Calculated properties

Fe2CoMn3Ni2 in R3m
functional: GGA-PBEsol
remark: doubtful
volume per atom: 10.3 Å³/atom

orthorhombic ordered Cd0.5Hg0.5S in Pmc2_1, orthorhombic
functional: HSE
D_calc: 6.083 g/cm3
⟨d_NN⟩: 2.551 Å

monoclinic ordered Bi2S0.5Te2.5 in Cm, monoclinic, [010]–[001] shear strain: +2.25%
functional: GFN1-xTB (tight binding)
E_strained − E_unstrained: 1.306 meV/atom
shear component of the stress tensor: 0.644 GPa

cubic tungsten carbide in F-43m, cubic
functional: DFT-LDA
remark: doubtful: it includes the strain energy of another functional's geometry
enthalpy of formation: 0.51 eV per atom
measured: WC (P-6m2): formation enthalpy = -38 kJ/mol (298 K)

Hg3ZnSTe3 in R3m
functional: HSE
enthalpy of formation: -0.35 eV per atom

tetragonal TiNi2Pt in P4/mmm, tetragonal
functional: SevenNet-0 (machine-learned potential)
elastic stiffness constant C44: 54.81 GPa
polycrystalline Poisson's ratio ν (Hill average): 0.362
v_L (polycrystal): 4.688 km s⁻¹
isotropic aggregate V_S: 2.179 km s⁻¹
elastic-constant Debye temperature T_D: 310.1 K

monoclinic ZrTa7C4 in Pm, monoclinic
functional: r²SCAN
volume per atom: 14.2 Å³/atom

monoclinic MgAl2Se2S2 in C2, monoclinic
functional: r²SCAN
conduction-band effective mass: 0.26 m_0

BiTe in P63/mmc
functional: rSCAN
enthalpy of formation: 0.13 eV per atom
measured: BiTe (P-3m1): formation enthalpy = -34 kJ/mol (298 K, EMF of concentration cells)

orthorhombic TaMoN2 in Pmm2, orthorhombic, Pmm2 configuration, 33% heteroatomic pairs
functional: rev-vdW-DF2
remark: doubtful: it includes the strain energy of another functional's geometry
enthalpy of formation: -1.00 eV per atom

tetragonal Pb2KCuS2F2 in P-4m2, tetragonal, in the Pb2AgCuS2F2 lattice
functional: TM
calculated energy gap: 1.37 eV

tetragonal BiSO in I4/mmm, tetragonal
functional: GGA-PBEsol
remark: without LO-TO splitting
highest optical phonon frequency at Γ: 506 cm^-1